{"compound": "wurtz-stannite Cu2CdSiS4", "system": "using the r²SCAN-relaxed structure", "method": "CAM-B3LYP", "calculated direct band gap [eV]": 5.14, "measured": "band gap 2.45 eV (orthorhombic)"}
{"compound": "hexagonal tungsten monocarbide", "method": "vdW-DF3-opt2", "compression modulus [GPa]": 397, "measured": "bulk modulus 384 GPa (WC-type (Bh), given as compressive modulus)"}
{"compound": "ferrous aluminate (FeAl2O4)", "space_group": "Fd-3m, no. 227", "method": "PBE+D3", "remark": "D3 may have made this false", "unit-cell parameter a [angstrom]": 8.155, "measured": "a = 8.15 Å (hercynite, spinel, 298 K, X-ray diffraction)"}
{"compound": "B1 iron monoxide", "system": "lattice parameters and atomic positions from r2SCAN+U", "method": "mBJ", "calculated bandgap [eV]": 2.22}
{"compound": "calcite (calcium carbonate)", "method": "PBE+D3", "unit-cell parameter a [angstrom]": 5.023, "unit cell dimension c [angstrom]": 16.965, "measured": "a = 4.988, c = 17.052 Å (calcite, 298 K, powder XRD)"}
{"compound": "Co3Al2Si3O12 garnet", "method": "HSE06", "formation energy from the elements [eV/atom]": -2.54}
{"compound": "1T-titanium(IV) telluride", "method": "PBE", "magnetization M [μB per atom]": 0.00}
{"compound": "LiInS2", "space_group": "Pna21", "method": "RPBE", "formation energy from the elements [eV/atom]": -0.92}
{"compound": "thallous chloride (TlCl)", "space_group": "Pm-3m, no. 221", "method": "vdW-DF-cx", "calculated direct band gap [eV]": 1.95, "measured": "smallest direct gap 3.41 eV (CsCl structure, 4.2 K, X6+ to X6-)"}
{"compound": "uvarovite (Ca3Cr2Si3O12)", "method": "r²SCAN+D3", "remark": "in its own antiferromagnetic order", "magnetization M [μB per atom]": 0.00}
{"compound": "HoPt2", "space_group": "Fd-3m", "method": "MS2", "unit-cell parameter a [angstrom]": 7.556, "measured": "a = 7.586 Å (diffraction)"}
{"compound": "Ba2YCu3O7", "space_group": "Pmmm", "method": "BEEF-vdW", "unit-cell parameter a [angstrom]": 3.837, "b lattice parameter [angstrom]": 3.960, "unit cell dimension c [angstrom]": 11.887, "measured": "a = 3.813, b = 3.881, c = 11.63 Å (diffraction, on the paper's own axes)"}